Calculated properties

O4SiSn in I4_1md by MACE-MPA-0+D3(BJ) (machine-learned potential) → formation energy from the elements -2.29 eV/atom
BiLi3 in P6_3/mmc by PBE+D3(BJ) (remark: doubtful: it includes the strain energy of another functional's geometry) → formation energy from the elements -0.54 eV/atom; vs observed: BiLi3 (BiF3 type (D0_3), Fm-3m): formation enthalpy = -224 kJ/mol (298 K)
4H-CSi, (10-10) slab, 8.0 Å film, hydrogen-capped by PBE0@PBE → calculated bandgap 4.43 eV; vs observed: bulk CSi (4H, P63mc): band gap = 3.26 eV (below 5 K)
Si by DFT-PBEsol → calculated maximum gap around the Fermi energy 0.473 eV, calculated energy of the lowest unoccupied state relative to the highest occupied state 0.473 eV; vs observed: band gap = 1.1 eV (diamond cubic)